Calculated properties

* RbClO4 (Pnma): G0W0@r²SCAN offset of the lowest direct bandgap above the fundamental bandgap in one-shot GW before excitonic corrections 0.01 eV
* WBe4C3 (P6_3/mmc): r2SCAN net spin moment 0.00 μB/atom
* Li3TcO4 (I-42m): r2SCAN net spin moment 0.25 μB/atom
* MnO (Pmn2_1): r²SCAN+U largest local moment 4.00 μB, μ_0M_s 0.00 T, ferromagnetic stabilization energy relative to the lowest competing magnetic order -158 meV per magnetic atom; vs lab value: MnO (Fm-3m): ordered moment = 5 μB (for Mn, neutron diffraction)
* monoclinic CoGeO3: r²SCAN+U average volume per atom 11.1 A^3/atom; vs lab value: volume = 11.11 Å³/atom (diffraction)
* γ-PbGe4O9: HSE06 calculated min. direct gap 5.40 eV
* A-site-ordered perovskite DyCu3Mn4O12: r2SCAN (remark: 4f moments left out) net spin moment 0.50 μB/atom
* RbK3O2 (P4/nmm): DD-r²SCANH with spin-orbit coupling calculated band gap Eg 4.50 eV
* Tm2MgSe4 (Fd-3m): HSEsol (remark: 4f levels left out) calculated min. direct gap 2.15 eV
* Hg3CdO4 (C2/m): HSE06 calculated band gap Eg 2.41 eV
* Li6CaPb2 (P-3m1): r2SCAN E_f -0.42 eV/atom
* CaMn2Cl6 (Pnnm): r²SCAN+U maximal altermagnetic spin-splitting energy 0.28 eV, average altermagnetic spin splitting 0.046 eV, energy of the lowest non-altermagnetic order relative to the lowest altermagnetic order 1.2 meV per magnetic atom
* CuMn2Ti2O6(OH)4 (P21/c): PBE0 E_f -1.90 eV/atom
* Rb3KNa2P2 (P-4m2): r²SCAN+rVV10 density ρ 2.95 g/cm^3, ΔE vs. competing phases 41 meV/atom, cohesive energy 1.94 eV/atom
* α-CaAlF5 (C2/c): PBE E_f -3.71 eV/atom
* CH3SeCl3 (C2/m): r²SCAN+D4 E_f -0.34 eV/atom
* KTaI6 (F-43m): r2SCAN net spin moment 0.00 μB/atom
* double perovskite Ba2ScSbO6: r2SCAN decomposition energy per O2 released 6.56 eV per molecule, weight fraction released as O2 in the first step 8.9 %
* KTlLaNbO5 (P4/nmm): r2SCAN net spin moment 0.00 μB/atom
* BPN2F2 (P-42_1m): optB86b-vdW density ρ 3.10 g/cm^3, ΔE vs. competing phases 205 meV/atom
* LiAlO2 (R3m): PBE average volume per atom 8.3 A^3/atom; vs lab value: LiAlO2 (P41212): volume = 10.43 Å³/atom (345 K, diffraction)
* trirutile Ta2VO6: r²SCAN+U maximal altermagnetic spin-splitting energy 0.27 eV, average altermagnetic spin splitting 0.082 eV
* MnCoIrGe (P4/nmm): r2SCAN E_f -0.34 eV/atom
* Ba2BiInSe5 (Cmc21): PBE E_f -1.24 eV/atom